Ga$_4$Mn in No. 229 ((110)-plane biaxial strain: +1%) was studied in DFT (PBEsol) (remark: not the ground state), where its total magnetic moment per atom equals 0.1 μ_B/atom. Within TPSS, VCsI$_6$ in No. 216 is found to have a total magnetic moment per atom of 0.0 μ_B/atom. Cr$_3$Cu$_2$SbSe$_8$ in No. 166 (uud spin arrangement) was studied in OFR2, where its total magnetic moment per atom equals 0.2 μ_B/atom. Within DFT (PBEsol), Co4N in Pm-3m (at 12 GPa) is found to have a total magnetic moment per atom of 1.2 μ_B/atom. Within DFT (PBEsol), Ni$_2$In$_2$Co in No. 107 is found to have a total magnetic moment per atom of 0.3 μ_B/atom. Ni$_7$Fe$_3$ in No. 12 ((001)-plane biaxial strain: +4.5%, cell clamped out of plane) was studied in HSE06 hybrid DFT, where its total magnetic moment per atom equals 1.6 μ_B/atom. In the lab, unstrained Fe0.3Ni0.7 (alloy, Fm-3m) shows a saturation moment per atom of 1.26 μB (magnetisation). chromium diarsenide (CrAs$_2$) in No. 58 (magnetic ordering: 90° spiral) was studied in DFT (PBEsol), where its total magnetic moment per atom equals 0.0 μ_B/atom. Within r2SCAN meta-GGA, CoAg$_2$GeSe$_4$ in No. 31 (magnetic ordering: 90° spiral) is found to have a total magnetic moment per atom of 0.0 μ_B/atom. Within LAK, wurtzite manganese telluride in No. 186 (remark: not the ground state) is found to have a total magnetic moment per atom of 2.5 μ_B/atom. PtV in No. 221 (in the TiPt lattice) was studied in DFT (PBEsol), where its total magnetic moment per atom equals 1.0 μ_B/atom. Within TPSS, VTiO$_4$ in No. 119 is found to have a total magnetic moment per atom of 0.2 μ_B/atom. RhCoCl$_6$ in No. 148 (at 6 GPa) was studied in r2SCAN meta-GGA (remark: doubtful: the run may have ended in a false, metastable or unconverged electronic or spin state), where its total magnetic moment per atom equals 0.5 μ_B/atom. Cr$_5$Fe$_2$Li$_5$O$_{12}$ in No. 5 was studied in r2SCAN meta-GGA, where its total magnetic moment per atom equals 0.0 μ_B/atom. Within optB88-vdW, Al$_3$Cu$_8$CoTi$_4$ in No. 123 (at 8 GPa) is found to have a total magnetic moment per atom of 0.2 μ_B/atom. AgCrSc$_2$ in No. 123 was studied in vdW-DF-cx, where its total magnetic moment per atom equals 0.5 μ_B/atom. Fe$_2$Ba$_2$LiN$_3$ in No. 15 was studied in r2SCAN meta-GGA, where its total magnetic moment per atom equals 0.0 μ_B/atom.